crystal, symmetry, system, method, remark, result, measured
ordered SrAlTa0.5Nb0.5O5, P2/c, -, r2SCAN, -, total magnetic moment per atom 0.00 μB per atom, -
Lu2ZrS5, C2/m, -, r²SCAN+rVV10, -, total magnetic moment per atom 0.00 μB per atom, -
Bi6Ba5O18, C2/m, pH: 7, "a Pourbaix diagram (r²SCAN, with tabulated energies of ions and oxides)", -, Pourbaix decomposition energy at pH 7 and 1.23 V 0.23 eV per atom; atomic fraction lost to dissolution or gas evolution at pH 7 and 1.23 V (excluding O and H) 46 %; volume ratio of oxygen-containing solid products to the parent phase at pH 7 and 1.23 V 0.5, -
Al3Co2Mn5V2, P-3m1, (0001) surface, r2SCAN, -, surface energy per unit area 2.32 J/m2, -
niningerite (magnesium monosulfide), -, temperature: 300, HSE06, -, "κL,c (300 K, BTE, HSE06) 15.73 W m-1 K-1", -
ScC6As, P6_3mc, -, r2SCAN, -, total (electronic + ionic) dielectric constant 6.3, -
lithium aluminium oxide, Ia-3d, -, r2SCAN, -, mass density 2.24 g/cc; energy relative to competing phases 46 meV per atom; atomisation energy per atom 5.63 eV per atom, LiAlO2 (phase not stated): density 2.55 g/cm³
Ni3B7O13I, R3c, -, r²SCAN+U, -, maximum atomic magnetic moment μ_max 1.68 μB; saturation magnetic polarisation Js 0.00 T; energy of the lowest non-ferromagnetic order relative to the ferromagnetic state -19 meV per magnetic atom, -
SnRuNb, F-43m, -, r2SCAN, -, bulk modulus B0 168 GPa, -
Sc7Se6S, R-3, spin-orbit: if heavy, r2SCAN, -, "Allen-Dynes logarithmic average frequency ωln (r2SCAN, any SOC correction included) 17.0 meV; London magnetic penetration depth of the defect-free crystal 85 nm; clean-limit coherence length (r2SCAN, with any SOC correction) 979 nm; r2SCAN λ⟨ω²⟩ with spin-orbit correction where applied 157 meV²", -
IrRuLa2B2, P2_1, -, PBEsol, -, bulk modulus B0 110 GPa, -
Bi2MgCs4, I4/mcm, (110) surface, r2SCAN, -, surface energy per unit area 0.08 J/m2, -
calcium metavanadate, Pmn2_1, (101) surface, r2SCAN, may be polar, surface energy per unit area 1.77 J/m2, -
TiV2Mo6, P-31m, (5-1-41) surface, r2SCAN, -, work function φ 3.96 eV, -
Fe3MgCaSi3N8, P-4, -, r2SCAN, -, bulk modulus B0 180 GPa, -
MoTaO4, Cmmm, (100) surface, r²SCAN+U, -, surface energy per unit area 0.89 J/m2, -